Computed values

With rev-vdW-DF2, we obtain for a 2D sheet of Mo1 S2 (two layers, parallel, S over S) an ionization energy of 5.9 eV. Calculations on a 2D sheet of Bi1 Sb1 Se3 (two layers, parallel, Se over Sb) with PBE+D3(BJ) yield a calculated band gap of 0.4 eV. With PBEsol, we obtain for Al1 Bi2 O6 Ru1 (No. 146) (2 + 2 superlattice) a magnetic moment of 0.1 μB per atom. Experiment gives PbTiO3 (P4mm) a volume of 12.68 Å³/atom (298 K, diffraction). Calculations on tetragonal PbTiO3 with PBE yield a volume of 14 Å³ per atom. With PET-OMAD-S (machine-learned potential), we obtain for HfMoCN (P-3m1) (2 + 2 superlattice) a bulk modulus of 275 GPa. Calculations on Co1 Fe2 Ni2 (No. 8) with MACE-MPA-0 (machine-learned potential) yield a volume of 11 Å³ per atom. As measured, Nb3Ga (Pm-3n) has a volume of 17.21 Å³/atom (diffraction). Calculations on A15 Nb3Ga with PW91 yield a volume of 17 Å³ per atom. With HSE06, we obtain for a 2D sheet of Te2 W1 (two layers, turned 180°, Te over a hollow) (remark: doubtful: the step to a band edge, which was taken from another method's bands, may not hold here) an ionization energy of 5.0 eV. Calculations on ordered Hf0.5Ti0.5PdCdZn (No. 25) (1 + 1 superlattice) with PBEsol (remark: doubtful: the average over energy may be far from the value at the Fermi level itself, and can even change the other way) yield a density of states within about 0.4 eV of the Fermi level of 0.672 states/eV per atom. With PET-OMat-S (machine-learned potential), we obtain for CoRh (P4/nmm) (2 + 2 superlattice) a formation energy of 0.1 eV per atom. Calculations on Ge1 Pd1 (No. 194) with WC yield a density of states within about 0.4 eV of the Fermi level of 0.453 states/eV per atom. With SCAN, we obtain for ordered In0.5Al0.5As (No. 156) a calculated band gap of 0.9 eV. Calculations on Cd2 Mn1 Ni1 S4 (No. 156) (1 + 1 superlattice) with r2SCAN yield a magnetic moment of 0.8 μB per atom. With PBEsol, we obtain for Zn4S2TeSe (P-4m2) (1 + 1 superlattice) a volume of 22 Å³ per atom. Calculations on a 2D sheet of ordered GaSe0.5S0.5 (two layers, turned 180°, S over Se) with PBE+D3(BJ) yield a calculated band gap of 1.8 eV. With PW91, we obtain for Ag1 Co1 Cu1 Ni1 Sn4 (No. 10) (1 + 1 superlattice) a density of states within about 0.4 eV of the Fermi level of 0.520 states/eV per atom. Calculations on ordered CoCuAl0.5Ga0.5As (No. 6) (1 + 1 superlattice) with SevenNet-l3i5 (machine-learned potential) (remark: doubtful: it relaxed to a cell whose proportions differ from the given one's by over 8%) yield a formation energy of -0.2 eV per atom. Calculations on a sheet of BiSbTe3 with PBE+D3 yield an electron affinity of 4.4 eV. With PBEsol, we obtain for Co1 Ni1 Te4 (No. 164) (1 + 1 superlattice) a volume of 22 Å³ per atom. Calculations on W2SiGe (Pmm2) with PBE yield a volume of 16 Å³ per atom. With PBE+D3(BJ), we obtain for ordered In0.5Al0.5As0.25P0.5Sb0.25 (No. 6) (remark: doubtful: it includes the strain energy of another functional's geometry) a formation energy of -0.2 eV per atom. Calculations on Pd1 Sn1 Te2 (No. 11) with PBEsol yield a density of states within about 0.4 eV of the Fermi level of 0.431 states/eV per atom. With PBE+D3(BJ), we obtain for ordered Zn2PI0.5Br0.5 (No. 156) (1 + 1 superlattice) a density of 4.534 g/cm³, a mean distance to the nearest neighbour of 2.386 Å, a lattice constant a of 4.012 Å, a lattice constant c of 13.93 Å, a mean distance from I to its 3 nearest neighbours of 2.772 Å and a mean distance from Br to its 3 nearest neighbours of 2.653 Å. Calculations on C1 Hf2 N3 Zr2 (No. 8) (4 + 4 superlattice) with SCAN yield a density of states within about 0.4 eV of the Fermi level of 0.266 states/eV per atom. In experiments on Pt (Fm-3m), the plasma energy is 5.15 eV (fcc, optical). Calculations on Pt (Fm-3m) with PBEsol yield a Drude plasma energy (mean over directions) of 8.523 eV and a resistivity times mean free path, ρλ (mean over directions) of 3.559 10⁻¹⁶ Ω m². With PBEsol, we obtain for ordered CaMgAsI0.5Br0.5 (No. 25) (2 + 2 superlattice) a volume of 34 Å³ per atom. With PET-OMat-S+D3(BJ) (machine-learned potential), we obtain for a 2D sheet of In1 S1 (two layers, parallel, S over S) a binding energy of the two layers of 0.174 J/m². Calculations on Bi1 Li1 O6 Ti2 (No. 146) with HSE03 yield a calculated band gap of 3.8 eV. With PBE+D3(BJ), we obtain for ordered TlAlS0.5Se1.5 (No. 156) a formation energy of -0.4 eV per atom. Calculations on F1 La1 Te1 (No. 186) with PET-MAD-S 1.6 (machine-learned potential) yield a shear modulus (Hill average) of 20.15 GPa, a Young's modulus (Hill average) of 53.41 GPa, an elastic constant C11 of 94.25 GPa, an elastic constant C12 of 38.11 GPa, an elastic constant C13 of 23.20 GPa and an elastic constant C33 of 101.0 GPa. With r2SCAN+rVV10, we obtain for a 2D sheet of C (two layers, parallel, C over a hollow) a work function of 4.3 eV. With PBEsol, we obtain for Ga4SbPAs2 (Pc) (2 + 2 superlattice) (remark: doubtful: the gap is so narrow that the bands may be inverted) a hole mass (harmonic mean over directions) of 0.066 m_e.